{"formula": "Cs2CAs2", "sg": "C2/m, #12", "xc": "r²SCAN", "enthalpy of formation [eV/atom]": -0.18}
{"formula": "AgAuIn4", "sg": "P-3m1, #164", "case": "4:4 superlattice", "xc": "PET-OMAD-S (machine-learned potential)", "cell volume per atom [A^3/atom]": 22.2}
{"formula": "Mg3ZnSe2Te2", "sg": "Pmm2, #25", "xc": "DFT-LDA", "calculated E_gap [eV]": 1.40}
{"formula": "C15 NbCr2", "sg": "Fd-3m", "xc": "GGA-PBEsol", "density of states N(E) averaged over approximately E_F ± 0.4 eV [states/eV per atom]": 1.136}
{"formula": "ZnSiP2 (zinc silicon diphosphide)", "sg": "R3m, #160", "xc": "r²SCAN", "calculated density [g/cm^3]": 3.380, "mean nearest-neighbour distance [Å]": 2.243, "lattice parameter a [Å]": 3.782, "c-axis length [Å]": 18.49, "mean bond length at the Si site for 4-fold coordination [Å]": 2.317, "lab value": "ZnSiP2 (I-42d): density = 3.39 g/cm³ (X-ray)"}
{"formula": "Co6NiPt", "sg": "P4/mmm, #123", "case": "1:1 superlattice", "xc": "GGA-PBEsol", "bulk modulus [GPa]": 240}
{"formula": "Ti2Ni2SiGe", "sg": "Pmc21, #26", "case": "4:4 superlattice", "xc": "PET-OMat-S (machine-learned potential)", "cell volume per atom [A^3/atom]": 13.6}
{"formula": "Bi2O3 (bismuth trioxide)", "sg": "P-3m1, #164", "xc": "GGA-PBEsol", "bulk modulus [GPa]": 126, "lab value": "Bi2O3 (alpha, monoclinic, P21/c): bulk modulus = 85.4 GPa (powder, 300 K, high-pressure synchrotron XRD)"}
{"formula": "Ta2Mo2CoIrRh2", "sg": "Pmmm, #47", "case": "1:1 superlattice", "xc": "HSE12", "calculated E_gap [eV]": 0.00}
{"formula": "Ba4AgAuO4F2", "sg": "C2/m, #12", "xc": "SevenNet-l3i5 (machine-learned potential)", "enthalpy of formation [eV/atom]": -2.32}
{"formula": "Ti2FeRh", "sg": "Fm-3m, #225", "xc": "DFT-LDA", "density of states N(E) averaged over approximately E_F ± 0.4 eV [states/eV per atom]": 1.098, "maximum site-projected spin moment [μB]": 0.000}
{"formula": "Ni3GaTe2", "case": "nanosheet, bilayer, 180° twist, Te on top of Te", "xc": "HSE06+D3(BJ)", "calculated E_gap [eV]": 0.00}